C3H12Ag2Br2N6S3 (P2/c): theory against experiment

Volume. Calculations give 12.4 Å³/atom with r2SCAN+rVV10. Experiment gives 12.72 Å³/atom (100 K, diffraction).